r²SCAN predicts that B1 YN has a shear modulus of 129 GPa and a tensile modulus of 308 GPa.

r²SCAN+rVV10 gives Rb2SCl4 in I4/mmm a magnetization M of 0.00 μB per atom.

r²SCAN+rVV10 predicts that InGe2Sb in I-42d has a theoretical density of 5.49 g/cm³, an energy above the lowest-energy combination of other phases of 177 meV/atom, an atomisation energy per atom of 3.31 eV/atom and a DOS at the Fermi level of 0.01 per eV per atom.

r²SCAN predicts that Mn₃VC in No. 221 has a bulk modulus of 114 GPa.

r²SCAN gives a (3 3 1)-oriented surface of CoVLiGe in No. 216 a surface energy per unit area of 1.09 J/m².

r²SCAN+rVV10 predicts that Cr₂ScAs₂ in No. 129 has a formation energy of -0.64 eV/atom.

HSE gives NaCs₂H in No. 166 a calculated energy gap of 0.00 eV.

Experimentally, FeLiPO4 (Pnma) has a saturation moment per atom of 0.6286 μB (orthorhombic olivine, single crystal, in a saturating field, 5 K, pulsed-field magnetization). HSE predicts that olivine FeLiPO₄ has a magnetization M of 0.00 μB per atom.

r²SCAN predicts that VScN₂ in No. 227 has a V/N of 10.0 Å3/atom.

r²SCAN predicts that Rh₂SrSe₄ in No. 166 has a magnetization M of 0.00 μB per atom.

r²SCAN+DMFT at 600 K with a fixed double counting, paramagnetic gives Co₂NiS₆ in No. 61 (double counting: fixed, bands: r2scan, kelvin: 600) an energy gap from paramagnetic DMFT of 0.0 eV, a largest long-lived local moment of the paramagnet along a single axis from dynamical mean-field theory of 0.68 Bohr magnetons and a maximum root-mean-square z component of the instantaneous local moment in DMFT of 1.45 Bohr magnetons.

r²SCAN+U+rVV10 gives TiSbO₂ in No. 6 a formation energy of -2.25 eV/atom.

r²SCAN predicts that TaIn₂O₅ in No. 7 has a theoretical density of 7.43 g/cm³, an energy above the lowest-energy combination of other phases of 42 meV/atom and an atomisation energy per atom of 5.69 eV/atom.

r²SCAN predicts that Cs3BaInSn3 in C2/c has a formation energy of -0.44 eV/atom.

r²SCAN gives IrMnB in No. 62 a magnetization M of 0.00 μB per atom.

Measurements on LiH (rock-salt, Fm-3m) find a density of 0.77 g/cm³. HSEsol gives LiH in No. 216 a calculated Eg (direct) of 6.33 eV, a theoretical density of 0.69 g/cm³ and an energy above the lowest-energy combination of other phases of 64 meV/atom.

r²SCAN+rVV10 gives the (0001) surface of As3F in P-3 an ionization energy of 5.68 eV.

r²SCAN predicts that Nb₂TaO₈ in No. 12 has a V/N of 13.4 Å3/atom.

HSE predicts that VCa₄O₅ in No. 12 has a calculated Eg (direct) of 3.25 eV.

r²SCAN gives D03 NiFe₃ a V/N of 11.6 Å3/atom.

r²SCAN+rVV10 predicts that BiPd₂Sr in No. 59 has a shear modulus of 17 GPa and a tensile modulus of 46 GPa.

r²SCAN gives In₂CuGe₂N₅ in No. 36 a magnetization M of 0.00 μB per atom.

r²SCAN gives a (2-1-13)-oriented surface of TaNa₇O₆ in No. 146 a surface energy per unit area of 0.62 J/m².

r²SCAN+rVV10 predicts that La₂SiN₂S₂ in No. 4 has a V/N of 19.4 Å3/atom.